crystal, symmetry, system, method, remark, result, experiment
TaWNb₂C₄, "Pmm2, No. 25", -, hybrid DFT (HSE06), doubtful: it includes the strain energy of another functional's geometry, formation energy -0.21 eV per atom, -
cubic TiS₂, "Fd3̄m, No. 227", under +6.75% shear between [110] and [001], DFT (r2SCAN), -, strain-induced change in total energy 11.89 meV per atom; τ 2.899 GPa, -
PdAu₂InSb₂, "P4̄m2, No. 115", -, r2SCAN-L, -, volume per atom 23.6 A^3/atom, -
BaIn₂O₄, "P6₃22, No. 182", -, DFT (r2SCAN), -, volume per atom 19.3 A^3/atom, BaIn2O4 (P21/c): volume 14.68 Å³/atom (diffraction)
Ti2Mo2Rh, I4/mmm, -, DFT (PBEsol), -, volume per atom 14.9 A^3/atom, -
TiPt₂Se₄Te₂, "P3̄m1, No. 164", -, PBEsol+DMFT, -, calculated bandgap 0.00 eV, -
ordered Cs₀.₅K₀.₅InO, "Cm, No. 8", -, MACE-MPA-0 (machine-learned potential), -, volume per atom 27.6 A^3/atom, -
BaPdSi₃, "I4mm, No. 107", -, DFT (PBEsol), -, phonon resistivity ρph perpendicular to c at T = 300 K 17.35 μΩ-cm; e-ph resistivity at 300 K (I ∥ c) 36.52 μΩ-cm; electron-phonon coupling constant λ 0.468; average distance an electron travels between collisions at 300 K 7.767 nm, -
Ca4Ga6O13, I-43m, -, hybrid DFT (HSE06), -, calculated Eg (direct) 4.902 eV, -
AuSnAs, R3m, -, hybrid DFT (HSE06), doubtful, hole effective mass (harmonic mean over directions) 0.242 m_0, -
MgSnO3, P21/m, -1.6% uniaxial strain along [010], hybrid DFT (HSE06), -, volume per atom 12.9 A^3/atom, -
PtAu, "P4/mmm, No. 123", 3/3 superlattice, DFT (r2SCAN), -, phonon resistivity ρph perpendicular to c at T = 300 K 18.72 μΩ-cm; e-ph resistivity at 300 K (I ∥ c) 29.49 μΩ-cm; electron-phonon coupling constant λ 0.912; average distance an electron travels between collisions at 300 K 6.171 nm, "Au0.5Pt0.5 (alloy): resistivity 43.5 μΩ cm (quenched single-phase solid solution, approximate maximum near 50% Au)"
Ca₃AlO, "Pm3̄m, No. 221", +0.5% uniaxial strain parallel to [110], hybrid DFT (HSE06), -, lowest zone-centre optic mode frequency (negative when imaginary) 151.8 cm-1, -
ordered In₀.₅Ga₀.₅P₀.₅Sb₀.₅, "Pmm2, No. 25", -, GW (G0W0@r2SCAN), -, calculated bandgap 0.58 eV, -
Mg₂ScAu, "P4mm, No. 99", -, DFT (r2SCAN), -, volume per atom 20.5 A^3/atom, -
Pt2Al3, I4/mmm, -, DFT (r2SCAN), -, electronic DOS in a window of about ±0.2 eV centered on the Fermi energy 0.226 states/eV per atom, -